PET-OMAD-S (machine-learned potential) gives Ag2AlCo [No. 123] (at p = 4 GPa) (remark: without LO-TO splitting) a highest Γ-point phonon frequency of 295 cm-1.

optB88-vdW predicts that AgGeMgZn [No. 216] has a calculated band gap of 0.00 eV.

SevenNet-0 (machine-learned potential) predicts that ordered Sn0.25Si0.75O2 [No. 115] has a volume per atom of 19.8 Å³ per atom.

SCAN gives AlBiO6Sc2 [No. 187] a formation enthalpy of -2.80 eV/atom.

LDA (VWN) predicts that I4PbSn [No. 12] has a calculated band gap of 1.80 eV.

LDA gives ordered Ga0.5Al0.5P0.5As0.5 [No. 156] ((0001) biaxial strain, ε = +0.5%) (remark: doubtful) a me* of 0.15 m_e.

rev-vdW-DF2 gives SnTe [No. 63] (uniaxially strained by -1% along [100]) a volume per atom of 31.8 Å³ per atom. Experimentally, unstrained SnTe (Fm-3m) has a volume of 31.11 Å³/atom (diffraction).

PBEsol gives BaCdSnH2 [P3m1] a calculated band gap of 0.00 eV.